Calculated properties

At the DFT-PBEsol level, γ-TiCu (P4/nmm) (at 16 GPa) shows an average volume per atom of 12.6 Å^3/atom. In the lab, TiCu (P4/nmm) at ambient pressure shows a volume of 14.22 Å³/atom (diffraction).
At the MEAM (force field) level, Si7C3 (R3m) (remark: doubtful: it relaxed to a cell whose proportions differ from the given one's by over 8%) shows a Debye temperature derived from elastic moduli of 725.4 K.
At the r2SCAN+D3(BJ) level, NaAsF4 (R-3m) (remark: doubtful: it includes the strain energy of another functional's geometry) shows a ΔH_f of -2.28 eV/atom.
At the DFT-PBE level, SnGeSi4 (P3m1) (+1.5% [1-100] uniaxial strain) (remark: without LO-TO splitting) shows a maximum zone-center phonon frequency (no LO-TO splitting) of 454 cm-1.
At the DFT-r2SCAN level, AlIn5As6 (P-4m2) (at 6 GPa) shows a hole conductivity effective mass (directional harmonic mean) of 0.134 m_e.
According to PET-OMat-S (machine-learned potential), AlTaZrC (P-3m1) has a Hill shear modulus of 97.08 GPa, a Hill-averaged Young's modulus of 237.7 GPa, an elastic constant C11 of 264.7 GPa, an elastic constant C12 of 77.05 GPa, an elastic constant C13 of 86.95 GPa and an elastic constant C33 of 263.1 GPa.
According to r2SCAN+rVV10, akimotoite (MgSiO3) (R-3) (-1% uniaxial strain along [0001]) has a computed smallest direct gap of 7.229 eV. Measurements on unstrained MgSiO3 (enstatite, Pbca) find a band gap of 8.8 eV (300 K, normal-incidence specular reflectance).
According to DFT-PBE, AlIn5N6 (P3m1) (+1.5% equibiaxial strain in (0001)) has an energy relative to the unstrained structure of 4.745 meV/atom and a mean in-plane stress σ_∥ (positive = tensile) of 3.557 GPa.
At the DFT-PBE level, CdSnCs2I6 (P4/m) (-0.75% equibiaxial strain in (100)) shows a hole conductivity effective mass (directional harmonic mean) of 0.296 m_e, an energy relative to the unstrained structure of 0.448 meV/atom and a mean in-plane stress σ_∥ (positive = tensile) of -0.195 GPa.
At the DFT-PBE level, Ti2SrBaO6 (P4/mmm) shows an electron effective mass m* of 0.59 m_e.
At the DFT-r2SCAN level, SnSi3O8 (Pmm2) shows an electron effective mass m* of 0.37 m_e.
According to PBE+D3(BJ), WSeTe (P6_3mc) (+1.5% equibiaxial strain in (0001)) has an energy relative to the unstrained structure of 5.776 meV/atom and a mean in-plane stress σ_∥ (positive = tensile) of 2.746 GPa.